DFT results

compound; space group; case; functional; remark; result; experiment
TiPtO4; P-421m; -; SevenNet-l3i5 (machine-learned potential); -; volume per atom 11.2 Å3/atom; -
YScAu2Sn2; P3m1; -; HSE06; doubtful: the average over energy may be far from the value at the Fermi level itself, and can even change the other way; electronic DOS in a window of about ±0.2 eV centered on the Fermi energy 0.134 states/eV per atom; -
Cu2RhCo4Ni; P4/mmm; -; rVV10; -; "polycrystalline longitudinal sound velocity 5.510 km s⁻¹; aggregate shear-wave velocity VS 2.768 km s⁻¹; Debye characteristic temperature from elastic data 404.9 K"; -
Ga7AlSe5S3; P3m1; under +6.75% shear between [1-100] and [11-20]; r2SCAN+D3(BJ); -; theoretical minimum direct energy gap 1.687 eV; -
RuCo4Al5; P4/mmm; -; BEEF-vdW; -; formation enthalpy -0.61 eV/atom; -
Sn3Zn3SeTe5; P2/m; -; LDA; -; volume per atom 25.7 Å3/atom; -
BaCuZn3; Pm-3m; -; LDA+SOC; -; electronic DOS in a window of about ±0.2 eV centered on the Fermi energy 0.612 states/eV per atom; -
Rh3Ni3Cu2Al8; P4/mmm; -; BEEF-vdW; -; formation enthalpy -0.69 eV/atom; -
TiMoCN; R3m; -; r2SCAN; -; "length of lattice vector a 3.035 Å; c-axis lattice parameter 15.10 Å; theoretical density 7.026 g/cm^3; ⟨dNN⟩ 2.124 Å"; -
Rb3MnCl5; I4/mcm; -; HSE06; -; "VRH shear modulus G 6.87 GPa; aggregate Young's modulus Y (VRH) 17.41 GPa; elastic stiffness constant C11 18.15 GPa; elastic stiffness constant C12 7.35 GPa; elastic stiffness constant C13 10.30 GPa; elastic stiffness constant C33 20.91 GPa"; -
C7H10O5; P21; -; MS-PBEl; -; effective mass of electrons 4.01 m_0; -
Al5PSb4; I-4; under an applied pressure of 4.5 GPa; TASK; -; theoretical minimum direct energy gap 2.272 eV; -
Bi4As2Se3; P-3m1; -; LDA; doubtful: it includes the strain energy of another functional's geometry; formation enthalpy -0.18 eV/atom; -
MgSb2; Cmce; -; SevenNet-l3i5 (machine-learned potential); -; lowest Γ-point phonon frequency excluding acoustic modes (imaginary reported as negative) 29.00 1/cm; -
Ti2NbAl; P4/mmm; in the unit cell of Ti2MoAl; HSE12s; -; "electronic DOS in a window of about ±0.2 eV centered on the Fermi energy 0.776 states/eV per atom; Fermi-surface average of vF 4.659 10⁵ m/s"; -
Pb4SnSe2Te3; Imm2; +1.5% isotropic strain within the (010) plane; HSE06; -; volume per atom 32.9 Å3/atom; -
RuIr8; I4/mmm; -; MACE-MPA-0 (machine-learned potential); without LO-TO splitting; highest optical phonon frequency at Γ 189 1/cm; -
NaC9H7O7; P-1; -1% uniaxial deformation along [001]; HSE06; -; theoretical minimum direct energy gap 4.492 eV; -
InSe; C2/m; -0.5% biaxial strain in the (100) plane; HSE06+D3; doubtful: the k-points may have missed a band edge, or a crossing of bands; theoretical E_gap 1.98 eV; unstrained InSe (γ, R3m): band gap = 1.29 eV
Cr2AsTe6; P-31m; -; HSE06; -; highest spin magnetic moment among all atomic sites 3.074 μ_B; -
MnFe5Ga4; P4/mmm; -; HISS; doubtful: it relaxed to a cell whose proportions differ from the given one's by over 8%; net magnetic moment μ 1.88 Bohr magnetons per atom; -
SnHg2F6; P-62m; -; r2SCAN; -; "theoretical density 7.270 g/cm^3; ⟨dNN⟩ 2.134 Å; length of lattice vector a 5.173 Å; c-axis lattice parameter 6.248 Å; mean distance d_avg of the 6 nearest atoms from the Hg site 2.592 Å"; -
Sc2Ge2O7; P43212; -; vdW-DF-cx; -; theoretical minimum direct energy gap 4.128 eV; -
Hg2Sn2S3Te; Cm; -; LDA; doubtful: it includes the strain energy of another functional's geometry; formation enthalpy -0.31 eV/atom; -
Cr2GaN; P63/mmc; -; HSE06; -; highest spin magnetic moment among all atomic sites 2.949 μ_B; ordered moment = 1.56 μB (for Cr, 6 K, neutron powder diffraction)
W2MoCrN4; P-62m; -; BEEF-vdW; doubtful: it includes the strain energy of another functional's geometry; formation enthalpy -0.20 eV/atom; -
CuAlSSe; Pc; P1 ordering, 50% unlike pairs; PBEsol; doubtful: it relaxed to a cell whose proportions differ from the given one's by over 8%; formation enthalpy -0.71 eV/atom; -
ZrCoNi6; P4/mmm; -; MN15-L; -; "electronic DOS in a window of about ±0.2 eV centered on the Fermi energy 0.916 states/eV per atom; spin polarization near EF -80.99 %; highest spin magnetic moment among all atomic sites 2.359 μ_B"; -
LiVSe2; R3m; +1.5% isotropic strain within the (0001) plane; PET-OMAD-S (machine-learned potential); -; "E_strained − E_unstrained 3.339 meV per atom; average in-plane normal stress (+ tensile, − compressive) 2.260 GPa"; -
tin dioxide (SnO2); -; freestanding sheet; HSE06@PBE; -; E_vac − E_CBM 5.35 eV; -
C20H16Br2; P-1; -1.6% biaxial strain in the (001) plane; r2SCAN+D3(BJ); -; volume per atom 10.0 Å3/atom; unstrained C20H16Br2 (P-1): volume = 10.60 Å³/atom (133 K, diffraction)
titanite-type CaGe2O5; C2/c; -; GLLB-SC; -; harmonic average of the effective mass of holes over crystal directions 3.000 m_0; -